AgFeV2O7 in P-1; r2SCAN+U; elastic constant (C44) 54.0 GPa; elastic constant (C55) 32.1 GPa; elastic constant (C66) 32.7 GPa; elastic constant (C14) 4.6 GPa; elastic constant (C15) 2.7 GPa; elastic constant (C16) 1.4 GPa
La8CuMn7O24 in Pm-3m; r2SCAN+U; elastic constant (C11) 315 GPa; elastic constant (C12) 126 GPa; elastic constant (C44) 92.8 GPa
Sc2MnGa5 in I4/mmm; r2SCAN meta-GGA; elastic constant (C11) 163 GPa; elastic constant (C12) 39.8 GPa; elastic constant (C13) 49.5 GPa; elastic constant (C33) 173 GPa; elastic constant (C44) 63.2 GPa; elastic constant (C66) 61.2 GPa
CaFeV(P2O7)2 in P1; r2SCAN+U; elastic constant (C24) 6.8 GPa; elastic constant (C25) -4.3 GPa; elastic constant (C26) 5.1 GPa; elastic constant (C34) -1.9 GPa; elastic constant (C35) 2.3 GPa; elastic constant (C36) 9.8 GPa
iron(III) fluoride in Pm-3m; r2SCAN+U; elastic constant (C11) 277 GPa; elastic constant (C12) 33.9 GPa; elastic constant (C44) 27.4 GPa
Ba2GaSn3 in Cm; r2SCAN meta-GGA; elastic constant (C46) 2.6 GPa
RbV(HPO3)2 in Cmc21; r2SCAN+U; elastic constant (C11) 176 GPa; elastic constant (C12) 57.7 GPa; elastic constant (C13) 22.5 GPa; elastic constant (C22) 162 GPa; elastic constant (C23) 23.0 GPa; elastic constant (C33) 39.8 GPa
SnGeS2 in Pmn21; r2SCAN+rVV10; elastic constant (C44) 25.2 GPa; elastic constant (C55) 39.0 GPa; elastic constant (C66) 26.8 GPa
Hf2Zn3Ga3 in Pmmm; r2SCAN meta-GGA; elastic constant (C44) 80.5 GPa; elastic constant (C55) 81.8 GPa; elastic constant (C66) 85.4 GPa
MgMnSe2 in R3m; r2SCAN+rVV10; elastic constant (C11) 78.5 GPa; elastic constant (C12) 42.3 GPa; elastic constant (C13) 37.6 GPa; elastic constant (C33) 82.6 GPa; elastic constant (C44) 13.5 GPa; elastic constant (C14) -6.4 GPa
AlB2-type TiB2 in P6/mmm; r2SCAN meta-GGA; elastic constant (C11) 676 GPa; elastic constant (C12) 66.8 GPa; elastic constant (C13) 106 GPa; elastic constant (C33) 463 GPa; elastic constant (C44) 266 GPa [measured: C11 = 671 GPa (hexagonal), C12 = 56.5 GPa (single crystal, 300 K, rectangular parallelepiped resonance), C13 = 98.4 GPa (single crystal, 300 K, rectangular parallelepiped resonance), C33 = 440 GPa (single crystal), C44 = 263.2 GPa (single crystal, 300 K, rectangular parallelepiped resonance)]
ordered Mg0.25Zn0.75WO4 in P2; r2SCAN meta-GGA; elastic constant (C11) 298 GPa; elastic constant (C12) 119 GPa; elastic constant (C13) 116 GPa; elastic constant (C22) 219 GPa; elastic constant (C23) 104 GPa; elastic constant (C33) 246 GPa
Ag2CdSiTe3Se in Cm; r2SCAN+rVV10; elastic constant (C11) 68.4 GPa; elastic constant (C12) 30.4 GPa; elastic constant (C13) 40.1 GPa; elastic constant (C22) 72.8 GPa; elastic constant (C23) 40.8 GPa; elastic constant (C33) 56.5 GPa
CaTi3Bi4 in Fmmm; r2SCAN meta-GGA; elastic constant (C44) 32.9 GPa; elastic constant (C55) 37.6 GPa; elastic constant (C66) 45.7 GPa
NbNiPt5 in P4/mmm; r2SCAN meta-GGA; elastic constant (C11) 342 GPa; elastic constant (C12) 177 GPa; elastic constant (C13) 193 GPa; elastic constant (C33) 281 GPa; elastic constant (C44) 127 GPa; elastic constant (C66) 121 GPa
Nb5Rh4Pd in P4/mmm; r2SCAN meta-GGA; elastic constant (C11) 379 GPa; elastic constant (C12) 126 GPa; elastic constant (C13) 167 GPa; elastic constant (C33) 380 GPa; elastic constant (C44) 109 GPa; elastic constant (C66) 25.5 GPa
LaRh5P2 in Immm; r2SCAN meta-GGA; elastic constant (C44) 26.3 GPa; elastic constant (C55) 127 GPa; elastic constant (C66) 78.7 GPa
CeRh2O5 in Pnma; r2SCAN meta-GGA; elastic constant (C44) 72.9 GPa; elastic constant (C55) 82.1 GPa; elastic constant (C66) 56.3 GPa
Pd6SiAs2 in P-62m; r2SCAN meta-GGA; elastic constant (C11) 222 GPa; elastic constant (C12) 161 GPa; elastic constant (C13) 144 GPa; elastic constant (C33) 173 GPa; elastic constant (C44) 52.9 GPa
Sr5Ge2N6 in C2/c; r2SCAN meta-GGA; elastic constant (C11) 152 GPa; elastic constant (C12) 66.4 GPa; elastic constant (C13) 41.7 GPa; elastic constant (C22) 92.6 GPa; elastic constant (C23) 70.1 GPa; elastic constant (C33) 153 GPa
Ag3CuS2 in I41/a; r2SCAN meta-GGA; elastic constant (C11) 50.0 GPa; elastic constant (C12) 27.8 GPa; elastic constant (C13) 47.6 GPa; elastic constant (C33) 96.6 GPa; elastic constant (C44) 8.3 GPa; elastic constant (C66) 11.6 GPa
C10H12O14Y2 in P-1; r2SCAN+rVV10; elastic constant (C44) 14.4 GPa; elastic constant (C55) 24.2 GPa; elastic constant (C66) 15.6 GPa; elastic constant (C14) 3.2 GPa; elastic constant (C15) 9.3 GPa; elastic constant (C16) 8.2 GPa
C14H12MnN2O4S in P-1; r2SCAN+rVV10; elastic constant (C11) 20.6 GPa; elastic constant (C12) 14.7 GPa; elastic constant (C13) 8.8 GPa; elastic constant (C22) 29.9 GPa; elastic constant (C23) 10.7 GPa; elastic constant (C33) 45.3 GPa
ScRh3Si7 in R-3c; r2SCAN meta-GGA; elastic constant (C11) 307 GPa; elastic constant (C12) 102 GPa; elastic constant (C13) 109 GPa; elastic constant (C33) 300 GPa; elastic constant (C44) 113 GPa; elastic constant (C14) -3.8 GPa
BaMnS3 in P63/mmc; r2SCAN meta-GGA (remark: elastically unstable); elastic constant (C11) 89.3 GPa; elastic constant (C12) 31.0 GPa; elastic constant (C13) 21.9 GPa; elastic constant (C33) 108 GPa; elastic constant (C44) -4.2 GPa
BaMg2 in Fd-3m; r2SCAN meta-GGA; elastic constant (C11) 39.5 GPa; elastic constant (C12) 14.5 GPa; elastic constant (C44) 10.4 GPa
V2Mn3Si in Cmmm; r2SCAN meta-GGA; elastic constant (C11) 221 GPa; elastic constant (C12) 8.3 GPa; elastic constant (C13) 72.8 GPa; elastic constant (C22) 224 GPa; elastic constant (C23) 73.6 GPa; elastic constant (C33) 176 GPa
MnSnS3 in Pnma; r2SCAN+rVV10; elastic constant (C44) 17.4 GPa; elastic constant (C55) 23.8 GPa; elastic constant (C66) 40.7 GPa
Na6(PO4)2·H2O in C2/c; r2SCAN meta-GGA; elastic constant (C11) 69.2 GPa; elastic constant (C12) 36.1 GPa; elastic constant (C13) 37.4 GPa; elastic constant (C22) 114 GPa; elastic constant (C23) 26.0 GPa; elastic constant (C33) 101 GPa
TaPdTe5 in Cmcm; r2SCAN+rVV10; elastic constant (C11) 101 GPa; elastic constant (C12) 7.9 GPa; elastic constant (C13) 29.5 GPa; elastic constant (C22) 36.2 GPa; elastic constant (C23) 16.0 GPa; elastic constant (C33) 120 GPa
MgPd2In3 in Cmcm; r2SCAN meta-GGA; elastic constant (C44) 46.3 GPa; elastic constant (C55) 25.4 GPa; elastic constant (C66) 52.2 GPa
Ag2PTeSe4 in P1; r2SCAN+rVV10; elastic constant (C44) 16.3 GPa; elastic constant (C55) 10.4 GPa; elastic constant (C66) 14.8 GPa; elastic constant (C14) 9.0 GPa; elastic constant (C15) 6.3 GPa; elastic constant (C16) -4.9 GPa